First-principles data

SrIrAs (P63/mmc, no. 194) by GAM → enthalpy of formation -0.33 eV per atom
MgAs2O6 (P-31m, no. 162) by LDA → me* 0.38 m_0
SnSi5C6 (P3m1, no. 156) by r2SCAN+D3(BJ) → enthalpy of formation -0.10 eV per atom
MnCoPtNi (Pmmm) by HSE06 → theoretical band-gap energy 0.00 eV
SrRhGe3 (I4mm, no. 107), pressurized to 5 GPa by vdW-DF2 → theoretical band-gap energy 0.00 eV
Pb2Ge3 (Imma, no. 74) by HSE06 → theoretical band-gap energy 0.00 eV
Ga2S2Te (Cc, no. 9) by PBEsol → theoretical band-gap energy 1.63 eV
NiAs-type SnCu, +1.5% [0001]/[11-20] shear strain by r2SCAN → minimum optical phonon frequency ω_min at the Γ point (imaginary modes negative) 105.2 1/cm
CuAgMnSbS4 (I-4) by rMS-RPBEl → net spin moment 0.51 μ_B/atom
GaSCl (P21/m, no. 11), at the lattice parameters of AlSCl by rVV10 → theoretical direct band gap 2.739 eV
MgBiSbF12 (P1, no. 1) by rVV10 → bulk modulus B0 24 GPa
eta-AuSn4 (Ccce, no. 68), +0.8% equibiaxial strain in (010) by r2SCAN+SOC → mean atomic volume 25.5 Å3/atom; vs lab value: unstrained AuSn4 (Aea2): volume 24.84 Å³/atom (diffraction)
TiPtSi (F-43m, no. 216) by LDA → structural energy difference relative to the Pnma form 84.57 meV/atom
CsOsF6 (R-3, no. 148), uniaxially strained by +3% along [1-100] by PET-OMat-S (machine-learned potential) → mean atomic volume 20.0 Å3/atom
Ni3Zn3Al (R-3m, no. 166) by vdW-DF-C09 → mean atomic volume 12.7 Å3/atom
WNbRuNi (Pmmm, no. 47) by r2SCAN → average DOS within approximately ±0.2 eV of the Fermi level 0.705 states/eV per atom, Fermi-surface average of vF 5.104 10⁵ m/s, direction-averaged Drude plasma frequency 6.658 eV, direction-averaged ρλ 7.026 10⁻¹⁶ Ω m²